DFT results

Formula; Symmetry; Case; Functional; Remark; Result; measured
Ag; -; -; DFT (PBE); -; mean atomic volume 17.8 A^3/atom; volume = 17.06 Å³/atom (diffraction)
BiSb3SeTe5; -; atomically thin sheet; DFT (PBE); -; "calculated widest DOS gap near the Fermi level EF 0.628 eV; calculated HOMO-LUMO energy gap ΔEHL 0.628 eV"; -
HgZnSSe(11-20); #156; 4.1 Å thick layer; DFT (r2SCAN); -; calculated energy gap 2.42 eV; -
Ti3Sn2Sb2(110); #12; 8.0 Å thick layer; DFT (PBEsol); -; "average nearest-neighbour interatomic distance 2.742 angstrom; z_max − z_min of the slab's atomic positions 6.035 angstrom; separation of the closest pair of atoms 2.690 angstrom"; -
ScAlSb2(11-20); #160; 6.7 Å thick layer; hybrid DFT (HSE06); doubtful: the cell's symmetry or starting geometry may have kept it from a lower structure; calculated smallest direct gap 0.954 eV; -
wurtzite AlAs; P63mc; Ge substituting for Al, 5.56% Ge; DFT (PBEsol); doubtful; "total spin magnetic moment of the cell 0.197 Bohr magnetons; largest atomic spin magnetic moment 0.016 Bohr magnetons"; -
cubic GeTe(100); -; 18.0 Å thick layer; DFT (PBEsol); -; surface energy γ 0.22 J/m²; -
VPBr; #156; atomically thin sheet, 1L nanosheet; DFT (LDA); doubtful; work function φ 5.22 eV; -
GeSi5(11-20); #156; 5.8-Å-thick slab passivated with hydrogen; HSE06@PBE; -; EA 3.06 eV; -
GaInAsSb; R3m; (11-20) surface, 6.6 Å film; DFT (PBE); -; surface energy γ 0.35 J/m²; -
rock-salt NaCl; Fm-3m; -; PET-MAD-S 1.6 (machine-learned potential); -; formation energy from the elements -2.11 eV/atom; formation enthalpy = -411 kJ/mol (298 K, thermochemical table)
MoCrSiGe; #4; -; MACE-MPA-0 (machine-learned potential); -; "G_Hill 92.02 GPa; Hill Young's modulus EH 235.1 GPa"; -
SiGeO4(100); #113; 6.5 Å thick layer; DFT (r2SCAN); -; calculated smallest direct gap 3.473 eV; -
Mo2V2Se3Te5; Pm; sheet, 1 layer; RPBE; -; density of states within about 0.2 eV of the Fermi energy 0.497 states/eV per atom; -
CdHgZnS3; #156; -; DFT (r2SCAN); -; "unit-cell parameter a 4.039 angstrom; c 20.07 angstrom"; -
MnP-type NiSi(001); -; 11.3 Å thick layer; PET-OMat-S (machine-learned potential); -; surface energy γ 1.81 J/m²; -
Ta2VN3; #174; hafnium dopant on a tantalum site (6-fold site), 8.33% Hf substitution; DFT (LDA); -; density of states within about 0.4 eV of the Fermi energy 0.198 states/eV per atom; -
HfSnO4; #65; fluorine dopant on an oxygen site (next to 1 Hf and 2 Sn), substitution level 1/16; DFT (PBEsol); -; "unit-cell parameter a 6.798 angstrom; unit cell dimension b 6.894 angstrom; c 3.234 angstrom; avg. dopant–NN distance (3 neighbors) 2.253 angstrom; relative variation of the volume per atom 2.099 %"; -
rhombohedral MoS2; -; atomically thin sheet, 5-layer slab; DFT (LDA); doubtful; IP 5.39 eV; MoS2 (2H monolayer, P63/mmc): ionisation energy = 6.02 eV (monolayer, UPS)
W3Ge2Si4; #12; aluminum dopant on a silicon site (next to 2 Ge, 3 Si and 5 W), substitution level 1/12; DFT (PBEsol); -; density of states within about 0.4 eV of the Fermi energy 0.209 states/eV per atom; -
Ca3SnTe4; Pm-3m; -; PET-MAD-S 1.6 (machine-learned potential); -; bulk modulus B 41 GPa; -
Ta2VCN2; Amm2; (010) surface, 18.1 Å film; MACE-MPA-0 (machine-learned potential); -; surface energy γ 2.69 J/m²; -
MgMnRh4O8; F-43m; -; DFT (PBE); -; formation energy from the elements -1.12 eV/atom; -
Zr2Ir; I4/mcm; -; DFT (r2SCAN); -; density of states within about 0.2 eV of the Fermi energy 0.978 states/eV per atom; -